[DFT-LDA] B2 RuTi (Pm-3m, #221): formation energy = -0.76 eV atom⁻¹ [experiment: formation enthalpy -154 kJ/mol, or -0.7981 eV/atom (calorimetry)]
[GGA-PBE] Y3Mn2Si3 (Cmcm): maximum site-projected spin moment = 2.760 μ_B
[HSEsol] lithium manganese telluride LiMn2Te4 (Fd-3m, #227), spins ferromagnetic: magnetization M = 1.00 μB per atom
[MACE-MPA-0 (machine-learned potential)] titanium magnesium zinc sulfide Ti4MgZnS8 (F-43m, #216): Hill-averaged shear modulus GH = 27.54 GPa, Young's modulus E in the Hill approximation = 74.62 GPa, elastic modulus C11 = 110.9 GPa, elastic modulus C12 = 72.83 GPa, elastic modulus C44 = 35.30 GPa, Voigt-Reuss-Hill Poisson ratio ν_VRH = 0.355
[MACE-MPA-0 (machine-learned potential)] MoGeSi (I4mm): bulk modulus B0 = 189 GPa
[GGA-PBEsol] cesium hexachlorotellurate(IV) (Fm-3m, #225), at 1 GPa: unit cell dimension a = 10.17 Å, density = 3.825 g/cc, average nearest-neighbor distance = 2.769 Å [experiment: Cs2TeCl6 (K2PtCl6 type (J1_1), Fm-3m) at ambient pressure: a = 10.47 Å; Cs2TeCl6 (cubic, Fm-3m) at ambient pressure: density 3.51 g/cm³]
[GW (G₀W₀@PBEsol)] hexagonal gallium monophosphide, +1.2% uniaxial strain along [11-20]: calculated Eg = 1.86 eV [experiment: GaP (P63mc): band gap 2.19 eV (nanostructure, film, 10 K, photoluminescence excitation)]
[MACE-MPA-0+D3(BJ) (machine-learned potential)] indium gallium aluminum nitride In3GaAl2N6 (P3m1, #156), -3% uniaxial strain along [0001]: energy difference ΔE with respect to the unstrained lattice = 8.188 meV atom⁻¹, σ (uniaxial, tension positive) = -6.332 GPa
[DFT-LDA] ScB3P4 (Imm2, #44), at 3 GPa: calculated Eg = 0.00 eV
[PET-OMat-S (machine-learned potential)] Al2GaP2As (P3m1, #156): formation energy = -0.52 eV atom⁻¹
[GGA-PBE] titanium zirconium molybdenum silicide Ti2ZrMoSi4 (Pm, #6): unit cell dimension a = 5.060 Å, cell length b = 3.705 Å, cell parameter along the c axis = 6.575 Å, density = 5.326 g/cc, average nearest-neighbor distance = 2.506 Å, cell angle beta (conventional cell) = 91.33 °
[PET-OMAD-S+D3(BJ) (machine-learned potential)] α-quartz SiO2 (P3221), -2% biaxial strain in the (0001) plane: atomic volume = 11.9 Å³/atom [experiment: unstrained SiO2 (P3121): volume 12.56 Å³/atom (diffraction)]
[GW (G₀W₀@PBEsol)] ruthenium iron sulfide RuFeS4 (P2/m, #10), +1.5% biaxial strain in the (010) plane, other dimensions held: calculated Eg = 0.53 eV
[GGA-PBEsol] vacancy-ordered double perovskite cesium chlorostannate (Fm-3m, #225): atomic volume = 30.8 Å³/atom [experiment: volume 30.78 Å³/atom (diffraction)]
[GGA-PBEsol] lutetium aluminum gallium oxide Lu2AlGaO6 (Cm, #8): density = 7.485 g/cc, average nearest-neighbor distance = 1.957 Å, unit cell dimension a = 12.32 Å, cell length b = 3.124 Å, cell parameter along the c axis = 6.556 Å, cell angle beta (conventional cell) = 107.4 °
[GGA-PBE] InAlAsN (Pmm2, #25): first-shell Al bond distance (max.) = 1.905 Å